{"formula": "RuIrCo", "sg": "Imm2", "case": "(100) surface, 4.0 Å film", "xc": "PBE", "work function [eV]": 4.54}
{"formula": "geikielite (MgTiO3)", "xc": "PBEsol", "volume [Å³/atom]": 10.2, "observed": "volume = 10.25 Å³/atom (diffraction)"}